DFT results

When lithium manganese nitride (Li14MnN5) in Cmcm is calculated with DFT (r2SCAN), the net magnetization is 0.0 μ_B/atom.

We ran DFT (r2SCAN) on silver pertechnetate in I41/amd and found that its cell volume per atom is 15 Å^3/atom. Experimentally, AgTcO4 (I41/a) has a volume of 13.84 Å³/atom (100 K, diffraction).

We ran DFT (r2SCAN) on Mn2Pt2SbSe in P-4m2 and found that its maximum on-site magnetic moment is 4.21 Bohr magnetons, its Js is 0.90 T, its magnitude of the spin polarisation of the Fermi-level density of states is 67 % and its energy gain of the FM state over the most stable alternative spin configuration is 68 meV per magnetic atom.

When tantalum cobalt nitride (Ta4Co2N) in Fd-3m is calculated with DFT (r2SCAN), the surface energy weighted by Wulff facet area fractions is 2.98 J/m2, the flatness of the equilibrium crystal shape is 1, the equilibrium crystal shape (ECS) elongation is 1, the sphericity of the Wulff shape is 0.98 and the energy of formation of a 5 nm nanocrystal is -0.281 eV/atom.